Calculated properties

Formula	Symmetry	Case	measured	Functional	Remark	Mean atomic volume [Å³/atom]
HfAuZn4	#191	under uniaxial strain of -0.8% in the [0001] direction	-	DFT (r2SCAN)	-	15.7
ZrTaMo4	#65	-	-	EAM (force field)	-	16.8
CsCl-type strontia	-	10 GPa	SrO (Fm-3m) at ambient pressure: volume = 14.99 Å³/atom (diffraction)	DFT (PBEsol)	-	13.4
D8m pentatungsten trisilicide	-	12 GPa	-	hybrid DFT (HSE06)	-	13.7
In3AlN3As	#156	-	-	DFT (r2SCAN)	-	16.8
In2SeS	#187	(0001) in-plane biaxial strain of +2%	-	rev-vdW-DF2	-	29.2
Pd5Ag2As	#139	(110) in-plane biaxial strain of -1.5%	-	MACE-MPA-0 (machine-learned potential)	doubtful: it relaxed to a cell whose proportions differ from the given one's by over 8%	15.9
CFN	#107	2 GPa	-	PET-OMAD-S+D3(BJ) (machine-learned potential)	-	14.2
FeCo2Ga	#123	-	FeCo2Ga (Fm-3m): volume = 11.80 Å³/atom (diffraction)	DFT (r2SCAN)	-	11.5
YCoZn4	#216	-	-	r²SCAN+rVV10	-	15.0
Sc3RhCo2	P4/mmm	-	-	DFT (PBEsol)	-	15.1
TaPd	#129	under uniaxial strain of +2% in the [100] direction	-	MS-PBEl	-	16.3